Compound; Space group; System; Method; Remark; Work function [eV]; expt.
VCo3 (100); No. 139; 6.9 Å thick film; DFT (PBEsol); doubtful; 4.65; -
1T-TaS2; P-3m1; sheet, 5 layers; DFT (r2SCAN); -; 5.13; TaS2 (P-3m1): work function = 5.2 eV